We ran AM05 on tetragonal GaB2N2P (space group I-4m2) (cell parameters taken from AlB2N2P) and found that its calculated Eg is 0.67 eV.

When rutile SnO2 (space group P42/mnm) (-0.8% biaxial strain in the (001) plane) is calculated with PBE+rVV10L, the calculated Eg is 0.99 eV. Experimentally, unstrained SnO2 (rutile, P42/mnm) has a band gap of 3.5 eV.

When rock-salt BaSe (space group Fm-3m) (at 1 GPa) is calculated with HSE06@PBE, the calculated Eg is 2.66 eV. In experiments on BaSe (Fm-3m) at ambient pressure, the band gap is 3.58 eV.

When half-Heusler ScPdSb (space group F-43m) is calculated with LDA (VWN), the calculated Eg is 0.31 eV. Experiment gives ScPdSb (F-43m) a band gap of 0.23 eV.

We ran PBE0@PBE on fluorite-type strontium dichloride (biaxially strained by -0.5% in the (110) plane) and found that its calculated Eg is 7.46 eV. Experiment gives unstrained SrCl2 (Fm-3m) a band gap of 7.5 eV.

We ran GW (G0W0@PBE) on diamond cubic elemental silicon (space group Fd-3m) (at p = 6 GPa) and found that its calculated Eg is 0.96 eV. In experiments on Si (diamond cubic, Fd-3m) at ambient pressure, the band gap is 1.12 eV (300 K, absorptance spectroscopy with Tauc analysis).

When tetragonal Al2BN3 (space group I-4m2) is calculated with PBEsol, the calculated Eg is 2.82 eV.

When cubic rubidium hexachloroplumbate(IV) (Rb2PbCl6) (space group Fm-3m) is calculated with GW (G0W0@PBE), the calculated Eg is 2.87 eV.

We ran HSE06@PBE on ZnO (space group F-43m) (at 5 GPa) and found that its calculated Eg is 2.54 eV. Measurements on ZnO (zinc blende, F-43m) at ambient pressure find a band gap of 3.27 eV.

When cubic antiperovskite Ca3NSb is calculated with TASK, the calculated Eg is 1.40 eV.

We ran r2SCAN on trigonal CSi3 (space group P3m1) and found that its calculated Eg is 0.00 eV.

When hexagonal ordered Mo0.5W0.5C (space group P-6m2) is calculated with PBEsol, the calculated Eg is 0.00 eV. Experimentally, Mo0.5W0.5C (hexagonal, P-6m2) has a band gap of 0 eV (a metal, no gap).

When cubic Ni2AgSi (space group Fm-3m) is calculated with LDA, the calculated Eg is 0.00 eV.

We ran HSE06@PBE on ZnAl2Se4 (space group I-4) and found that its calculated Eg is 3.22 eV. Experimentally, it has a band gap of 3.5 eV (single crystal, 298 K).

We ran GW (G0W0@PBEsol) on trigonal BaMg2As2 (space group P-3m1) (cell parameters taken from BaMg2Sb2) and found that its calculated Eg is 1.38 eV.

When Cs2PbCl6 (space group Fm-3m) (on the lattice of Cs2PtCl6) is calculated with r2SCAN, the calculated Eg is 1.59 eV.

We ran HSE06@PBE on 3C-carborundum (biaxially strained by +3% in the (110) plane) and found that its calculated Eg is 2.03 eV. In experiments on unstrained SiC (3C, F-43m), the band gap is 2.2 eV (bulk).

We ran PBE on BaCu2Se2 (space group I4/mmm) (-1.5% biaxial strain in the (001) plane) and found that its calculated Eg is 0.45 eV. Experiment gives BaCu2Se2 (Pnma) an optical gap of 1.8 eV (roughly, at room temperature, by optical transmission and diffuse reflectance, on a polycrystal).

When trigonal trimagnesium diantimonide (Mg3Sb2) (space group P-3m1) is calculated with GW (G0W0@PBE), the calculated Eg is 0.57 eV. Measurements on it find a band gap of 0.82 eV (α, 298 K).

We ran PBE on cubic Ga4SbN3 (space group P-43m) and found that its calculated Eg is 0.00 eV.

When zinc-blende SiGe (space group F-43m) (+0.5% biaxial strain in the (001) plane) is calculated with PBEsol, the calculated Eg is 0.38 eV. In experiments on Si0.5Ge0.5 (alloy, amorphous), the optical gap is 1.43 eV (film, hydrogenated a-Si,Ge:H, about 50 at.% Ge, magnetron sputtered, Tauc plot).

When tetragonal ordered Sc0.25Ga0.25Al0.5N (space group P4mm) is calculated with B3LYP, the calculated Eg is 2.36 eV.

We ran PBEsol on rutile germanium oxide (biaxially strained by +0.5% in the (001) plane) and found that its calculated Eg is 1.53 eV. Experiment gives unstrained GeO2 (rutile, P42/mnm) a band gap of 4.68 eV.

When Al3BN2P2 (space group P-4m2) (+2.4% uniaxial strain along [001]) is calculated with HSE06, the calculated Eg is 0.86 eV.